DFT results

Cl6 Nb1 Ti1 (space group Fm-3m) (under 2 GPa pressure) was studied in PBE, where its volume equals 27.3 Å³/atom.
Within r2SCAN, C1 Fe4 Sn1 Ti2 (space group P4/mmm) is found to have a volume of 11.6 Å³/atom.
As2 B3 In1 N2 (space group R3m) (under 8 GPa pressure) was studied in PET-OMat-S (machine-learned potential), where its volume equals 11.9 Å³/atom.
Sb2 W1 (space group Pnnm) was studied in LDA, where its volume equals 22.4 Å³/atom.
Within MACE-MPA-0 (machine-learned potential), Al1 As6 Sb5 (space group P-4m2) (under 6 GPa pressure) is found to have a volume of 27.8 Å³/atom.
Within SevenNet-0 (machine-learned potential), SiGa (space group Fm-3m) is found to have a volume of 17.6 Å³/atom.
Experimentally, unstrained Fe2 O5 Ti1 (C2/c) has a volume of 10.43 Å³/atom (diffraction). Fe2 O5 Ti1 (space group Cmc21) (+1.5% [100] uniaxial strain) was studied in rigid-ion Morse (force field), where its volume equals 11.1 Å³/atom.
In experiments on unstrained GeTe (Fm-3m), the volume is 27.16 Å³/atom (diffraction). alpha-GeTe (space group R3m) (under biaxial strain of -0.8% in the (11-20) plane) was studied in LDA, where its volume equals 25.8 Å³/atom.